First-principles data

1. Ag1 Cs1 Rb1 Sb1 (P2_1/m), neutral Sb monovacancy, 32-atom supercell: PBEsol+D3(BJ) (remark: doubtful) total magnetization of the cell 0.243 μB, maximum site-projected spin moment 0.006 μB
2. IrPTe, (100) film, about 10 Å thick (on the ordered crystal's own axes): rMGGAC E_vac − EF 4.83 eV
3. ordered Cd0.75Zn0.25Se0.5Te0.5 (Pm), Al replacing Cd (site 2 of 3), site fraction 1/12: DFT (PBEsol) substitution energy 0.69 eV
4. vanadyl trifluoride (VOF3) (Cmc2_1): DFT-LDA (remark: doubtful: it includes the strain energy of another functional's geometry) E_f -2.80 eV/atom
5. CaZrP2, (11-20) film, about 9 Å thick (on the ordered crystal's own axes), with Cd for the outermost Ca: hybrid DFT (HSE06) CBM depth below vacuum 4.61 eV
6. Ru1 Ta1 Ti1 W1 (P4mm), (110) surface plane, film 13.3 angstroms in thickness: r2SCAN+rVV10 surface energy γ 3.31 J/m^2
7. HfZr2NbTe8 (P-1), neutral Te vacancy (site 2 of 4), 24-atom cell, from the pure elements: r2SCAN+D3(BJ) formation enthalpy 2.91 eV
8. Ba1 O3 Sn2 (Cmcm): vdW-DF2 cell volume per atom 22.8 Å³/atom
9. Al3 In4 P6 Sb1 (P1), Ge replacing P (site 1 of 6), site fraction 1/12: DFT (r2SCAN) unit-cell edge length a 4.083 Å, b-axis length 7.110 Å, cell length c 12.49 Å, mean distance between the dopant and its 4 nearest neighbours 2.495 Å, relative change in mean atomic volume 0.937 %
10. Ni3 Rh1 Si2 (Pmc2_1), (010) surface plane, film 13.8 angstroms in thickness: PET-OMat-S (machine-learned potential) surface energy γ 2.04 J/m^2
11. Cu3 Ga4 Pd1 Y2 (C222), Si replacing Ga (site 3 of 3), site fraction 1/12: DFT (r2SCAN) unit-cell edge length a 5.796 Å, b-axis length 5.807 Å, cell length c 10.12 Å, mean distance between the dopant and its 5 nearest neighbours 2.377 Å, relative change in mean atomic volume -0.661 %
12. Po3 Ra1 (P4/mbm), As replacing Po (6-fold site), site fraction 1/24: N12 (remark: doubtful: it includes the strain energy of another functional's geometry) substitution energy 0.96 eV
13. Ba1 Ge1 Pb1 Sr1 (C2): DFT (r2SCAN) N(E) within ~0.4 eV of EF 0.372 states/eV per atom
14. Ag1 Mg1 Sr1 (P4/nmm), (100) surface plane, film 6.8 angstroms in thickness: hybrid DFT (HSE06) (remark: doubtful: it includes the strain energy of another functional's geometry) surface energy γ 0.61 J/m^2
15. beta-bismuth tantalate, Ge replacing O (site 8 of 8), site fraction 1/16: TASK calculated maximum bandgap in the neighbourhood of the Fermi energy 1.879 eV, calculated energy gap between occupied and unoccupied states 1.879 eV [experiment: undoped BiTaO4 (P-1): band gap = 2.77 eV (powder, UV-visible diffuse reflectance)]
16. Cs2Po5 (C2/m), (001) surface, 5.3 Å film: HSEsol calculated minimum direct band gap 1.076 eV
17. barium titanium oxide (BaTiO3) (C222_1), Fe replacing Ti (site 1 of 2), site fraction 1/6: DFT (r2SCAN) (remark: doubtful) calculated maximum bandgap in the neighbourhood of the Fermi energy 0.992 eV [experiment: BaTiO3 (P4mm): band gap = 3.3 eV (n-type)]
18. NaInSi2O6 clinopyroxene: hybrid DFT (HSE06) smallest interatomic separation 1.589 Å
19. Pd6 Pt2 V1 (Fmmm), (100) surface plane, film 3.8 angstroms in thickness: hybrid DFT (HSE06) E_vac − EF 4.98 eV
20. Al1 Co2 Fe2 (R-3m), (0001) surface plane, film 12.3 angstroms in thickness: DFT (r2SCAN) magnetic moment per atom 1.71 μB/atom
21. Co1 Mo1 Ru4 (P-6m2), (11-20) surface plane, film 5.4 angstroms in thickness: DFT (r2SCAN) surface energy γ 2.99 J/m^2
22. Ni7 Zr2 (C2/m), (001) surface plane, film 17.9 angstroms in thickness: DFT (r2SCAN) surface energy γ 2.36 J/m^2
23. Rb2NiBr5 (I4mm), (100) surface, 14.9 Å film: hybrid DFT (HSE06) ionisation energy 6.99 eV
24. ordered Zr0.75Ti0.25FeH (Fmm2): DFT (PBEsol) E_f -0.33 eV/atom
25. Bi3 S1 Sb1 Te5 (Cm), neutral Te monovacancy (site 1 of 5), 30 atoms per supercell, pure elements as reference: DFT-LDA formation enthalpy 1.61 eV
26. Al1 Co1 S7 Y3 (P6_3): PBEsol+SOC maximum site-projected spin moment 0.779 μB, maximum magnitude of the site-projected orbital moment 0.053 μB
27. Mg6VZnO8 (P4/mmm), neutral O vacancy (next to 5 Mg and 1 Zn), 32-atom cell, from the pure elements: hybrid DFT (HSE06) formation enthalpy 6.20 eV
28. Al1 B1 Ga1 P3 (P1): DFT (PBEsol) Voigt–Reuss–Hill shear modulus 66.24 GPa, aggregate Young's modulus Y (VRH) 163.9 GPa, Poisson's ratio from the Hill-averaged bulk and shear moduli 0.237, longitudinal wave speed cL in a polycrystal 7.681 km s⁻¹, transverse elastic wave velocity in the polycrystal 4.509 km s⁻¹, ΘD (elastic) 578.5 K
29. Cu2 Mn1 Ni1 (I-4m2): OFR2 (remark: doubtful: it includes the strain energy of another functional's geometry) E_f -0.02 eV/atom
30. Co5 Cu3 Ni6 Ru1 (P31m): hybrid DFT (HSE06) calculated band gap 0.00 eV
31. Br2 Cl1 Rb1 (Cm), (010) surface plane, film 7.7 angstroms in thickness: DFT (PBEsol) (remark: doubtful) film thickness t from the outermost nuclear positions 4.779 Å
32. PdAu2Sn6 (C2/m), (100) surface, 5.0 Å film: vdW-DF-cx N(E) within ~0.2 eV of EF 0.489 states/eV per atom